Calculations on orthorhombic GeSiO4 in Cmmm (with the lattice vectors of SnSiO4) with GW (G0W0 from PBE) yield a theoretical E_gap of 2.91 eV.
With PBE, we obtain for trigonal Ge3C in P3m1 a DOS near E_F (about ±0.2 eV) of 0.180 states/eV per atom, a G_VRH of 47.16 GPa, a VRH Young's modulus of 119.5 GPa, a C11 of 133.7 GPa, a C12 of 58.06 GPa and a C13 of 46.29 GPa.
Calculations on B2 TiPt in Pm-3m with EAM (force field) yield a mean atomic volume of 16.7 A^3/atom. In experiments on it, the volume is 16.26 Å³/atom (diffraction).
Calculations on Ag3Cu2NiIn2 in Amm2 with PBEsol yield an E_f of 0.02 eV atom⁻¹.